Calculated properties

crystal & symmetry & method & remark & ΔEf [eV/atom] & experiment \\
\hline
SrCaHf₂O₆ & P4/mmm & LAK & doubtful: it includes the strain energy of another functional's geometry & -3.67 & - \\
Cs₂SnGeBr₆ & P4/mmm & GGA-PBEsol & - & -1.29 & - \\
Ga₃AlN₃As & P3m1 & r²SCAN & - & -0.41 & - \\
TiPtSi₂ & Pmn2₁ & WC & doubtful: it includes the strain energy of another functional's geometry & -0.64 & - \\
tetragonal tungsten(VI) oxide & P4/ncc & GGA-PBE & - & -2.12 & WO3 (P21/c): formation enthalpy -842.9 kJ/mol \\
ordered PtSi₀.₂₅Ge₀.₇₅ & Pm & WC & doubtful: it includes the strain energy of another functional's geometry & -0.55 & - \\
Ba₂Ag₂PAs & P6̄m2 & SevenNet-0 (machine-learned potential) & - & -0.80 & - \\
Zn2BiCo3O8 & R-3m & PBE+U & - & -1.46 & - \\
WReSe₄ & P6̄m2 & PBE+D3(BJ) & - & -0.32 & - \\
ordered Hf₀.₅Ti₀.₅O₂ & R3̄m & r²SCAN & doubtful: it includes the strain energy of another functional's geometry & -3.43 & HfTiO4 (orthorhombic alpha-PbO2 type, disordered, Pbcn): formation enthalpy -2034 kJ/mol, or -3.513 eV/atom (powder, 298 K, oxide-melt solution calorimetry with tabulated oxide enthalpies) \\
ZrN & F-43m & LAK & doubtful: it includes the strain energy of another functional's geometry & -1.54 & ZrN (rock-salt, Fm-3m): formation enthalpy -88 kcal/mol (298 K) \\
ZrNbN₂ & Fd3̄m & r²SCAN & - & -1.59 & - \\
Fe₃NiP₄O₁₆ & Pm & PBE+U & - & -2.23 & - \\
B2 LaMg & Pm-3m & PBEsol+D3(BJ) & - & -0.07 & formation enthalpy -17.991 kJ/mol (298 K) \\
Hf₃NbO₈ & P4̄m2 & MACE-MPA-0 (machine-learned potential) & - & -3.40 & - \\
rocksalt hafnium mononitride & - & TPSS & - & -1.85 & formation enthalpy -88.2 kcal/mol (B1, 298 K) \\
rocksalt vanadium mononitride & Fm3̄m & LAK & - & -1.06 & formation enthalpy -220 kJ/mol, or -1.14 eV/atom \\
In₃Ga₃As₅Sb & Cm & GGA-PBE & - & -0.25 & - \\
CoCuAl & F4̄3m & GGA-PBE & - & 0.21 & - \\
Ti₂SnMoS₈ & P3m1 & GGA-PBE & doubtful: it includes the strain energy of another functional's geometry & -0.75 & - \\
MoW₄Ge₃Si₇ & Cm & GGA-PBEsol & - & -0.34 & - \\
Ge₃S₂Se & I4/mmm & GGA-PBE & - & -0.19 & - \\
SrMgPt6O8 & Pm-3 & DFT-LDA & doubtful: it includes the strain energy of another functional's geometry & -1.22 & - \\
HfTi₂N₃ & P3̄m1 & GGA-PBEsol & - & -1.94 & - \\
Cd₂ZnTe₃ & P3̄m1 & vdW-DF-cx & - & -0.22 & - \\
Ti₂W₃CN₄ & P3m1 & PET-MAD-S 1.6 (machine-learned potential) & - & -0.92 & - \\
AgScF4 & R-3m & rev-vdW-DF2 & doubtful: it includes the strain energy of another functional's geometry & -2.97 & - \\
Sr₂ZrHfO₆ & I4/m & PW91 & doubtful: it includes the strain energy of another functional's geometry & -3.50 & - \\
ferroelectric LiTaO3 & R3c & GGA-PBE & doubtful: it includes the strain energy of another functional's geometry & -2.71 & formation enthalpy -1419.2 kJ/mol, or -2.9418 eV/atom (hexagonal, 298 K) \\
Ti₃Ir₃Ge₂Si & P3 & r²SCAN & - & -0.86 & - \\
BaMgAs & I4/mmm & SevenNet-l3i5 (machine-learned potential) & - & -0.42 & - \\
ordered AlAs₀.₅Sb₀.₅ & R3m & GGA-PBEsol & - & -0.23 & - \\